With HSE06@PBE, we obtain for the barium zirconium tin oxide Ba₂ZrSnO₆ [P4/mmm] a theoretical lowest direct band-gap energy E_dir of 4.358 eV. Experimentally, BaZr0.5Sn0.5O3 (alloy, Pm-3m) has a band gap of 4.2 eV (UV-vis diffuse reflectance at room temperature).
Calculations on BiAlO3 [R3m] with r²SCAN yield a theoretical lowest direct band-gap energy E_dir of 3.479 eV.
With HSE06@PBE, we obtain for Cd₃O₁₀S₃ [P2₁] (with the lattice vectors of Cd₃Se₃O₁₀) a theoretical lowest direct band-gap energy E_dir of 4.607 eV.
With HSE06@PBE, we obtain for trigonal tellurium a theoretical lowest direct band-gap energy E_dir of 0.544 eV. As measured, it has a band gap of 0.34 eV (300 K).
With PBEsol, we obtain for hexagonal lanthanum(III) oxide [P3̄m1] (under biaxial strain of -1.5% in the (112̄0) plane) a theoretical lowest direct band-gap energy E_dir of 3.870 eV. In the lab, La2O3 (C-form, Ia-3) shows an optical gap of 5.6 eV (film, onset of strong absorption, UV absorption edge).
Calculations on a 2D sheet of I₂Te₂Zr (with the lattice vectors of ThTe₂I₂) with BLYP yield a theoretical lowest direct band-gap energy E_dir of 0.994 eV.
With PBE0@PBE, we obtain for Ge₂PbSiTe₅ [Cm] (remark: doubtful: the step to a band edge, which was taken from another method's bands, may not hold here) a theoretical lowest direct band-gap energy E_dir of 1.048 eV.
Calculations on SnGeSi2O8 [Immm] with revTPSS yield a theoretical lowest direct band-gap energy E_dir of 2.667 eV.
With GW (G0W0 from PBE), we obtain for the yttrium gallium nitride YGaN₂ [R3̄m] (with the lattice vectors of ScGaN₂) a theoretical lowest direct band-gap energy E_dir of 3.118 eV.
Calculations on GeO₈Si₃ [C2] (strained +3.38% in shear between [010] and [001]) with GW (G0W0 from PBE) yield a theoretical lowest direct band-gap energy E_dir of 8.051 eV.
Calculations on HfSiO₄ (hafnium orthosilicate) [I4̄m2] with PBE yield a theoretical lowest direct band-gap energy E_dir of 4.250 eV.
Calculations on CaZrO₃ (calcium zirconium oxide) [I4/mcm] with HSE06@PBE yield a theoretical lowest direct band-gap energy E_dir of 5.663 eV.
Calculations on Ag₂PS₄Y [C2/m] (with the lattice vectors of Ag₂BiPS₄) with PBE (remark: doubtful: the gap is so narrow that the bands may be crossed or inverted) yield a theoretical lowest direct band-gap energy E_dir of 0.511 eV.
With HSE06, we obtain for wurtzite CdS [P63mc] a theoretical lowest direct band-gap energy E_dir of 2.170 eV. Measurements on it find a band gap of 2.53 eV (298 K).
Calculations on defect chalcopyrite mercury thiogallate (under biaxial strain of +1% in the (001) plane) with PBE yield a theoretical lowest direct band-gap energy E_dir of 1.755 eV. In the lab, unstrained HgGa2S4 (thiogallate, I-4) shows a smallest direct gap of 2.84 eV (300 K, optical).
Calculations on Pb₂ZrTiO₆ (PZT 50/50) [Pmm2] (under biaxial strain of +1% in the (100) plane) with LDA yield a theoretical lowest direct band-gap energy E_dir of 2.195 eV.
With PBEsol, we obtain for the indium aluminum antimonide InAl₂Sb₃ [P3m1] a theoretical lowest direct band-gap energy E_dir of 0.508 eV.
With mBJ, we obtain for InLi3Se2 [Cmme] (remark: doubtful: the gap is so narrow that the bands may be crossed or inverted) a theoretical lowest direct band-gap energy E_dir of 0.093 eV.
With PBE0@PBE, we obtain for a 2D sheet of GaSb₃Se₄Te₂ (+1.5% in-plane biaxial strain) a theoretical lowest direct band-gap energy E_dir of 1.411 eV.
Calculations on cubic BaTiO3 [Pm-3m] (+2% biaxial strain in the (111) plane, other dimensions held) with PBE yield a theoretical lowest direct band-gap energy E_dir of 1.734 eV. Measurements on unstrained BaTiO3 (Pm-3m) find a band gap of 3.41 eV (thermal gap from high-temperature equilibrium conductivity (above 600 C), conductivity minimum vs PO2).
Calculations on Nb₂O₅ (niobia) [Pmmn] (under biaxial strain of +2.4% in the (001) plane) with PBE yield a theoretical lowest direct band-gap energy E_dir of 2.653 eV. Experiment gives unstrained Nb2O5 (orthorhombic, Pbam) a band gap of 3.5 eV.
With GW (G0W0 from PBE), we obtain for 1T-hafnium diselenide [P3̄m1] a theoretical lowest direct band-gap energy E_dir of 2.212 eV. Measurements on it find a smallest direct gap of 2.02 eV (1T, reflectivity).
With HSE06@PBE, we obtain for a 2D sheet of SSe₃W₂ (+3% in-plane uniaxial strain perpendicular to the shortest lattice vector, other dimensions fixed) a theoretical lowest direct band-gap energy E_dir of 1.890 eV.
Calculations on Y3GaN4 [P3m1] with SCAN yield a theoretical lowest direct band-gap energy E_dir of 1.477 eV.